DFT results

[HSE06@PBE] Li2SnN2(10-11) slab in P-3m1, film thickness 7.5 Å: calculated band gap = 1.95 eV
[PBE] LaLuO3, (11-20) film, approximately 8 Å thick, indexed in the ordered unit cell, with Sc on the outermost La sites: calculated band gap = 2.66 eV
[PBE] chalcopyrite MgSiN2(110) slab, film thickness 9.8 Å: calculated band gap = 2.56 eV [measured: bulk MgSiN2 (wurtzite-type superstructure, orthorhombic, Pna21): band gap = 5.6 eV (powder, X-ray absorption and emission spectroscopy)]
[PBE] InScO3 in C2/m: calculated band gap = 2.73 eV